Simulation summary

[DFT-LDA] Pb₄SnS₅ (lead tin sulfide) (I4/mmm): formation energy = -0.74 eV per atom
[optB88-vdW] Zn₃Hg₂S₂Te₃ (R3m) (remark: doubtful: it includes the strain energy of another functional's geometry): formation energy = -0.35 eV per atom
[DFT-LDA] TaRu3Ge2 (P4/mmm), +1.6% uniaxial strain along [001], other dimensions held: computed band gap = 0.00 eV
[HSE] chromium diboride (CrB₂) (R3̄m): volume = 7.6 Å³ per atom [experiment: CrB2 (P6/mmm): volume 7.82 Å³/atom (diffraction)]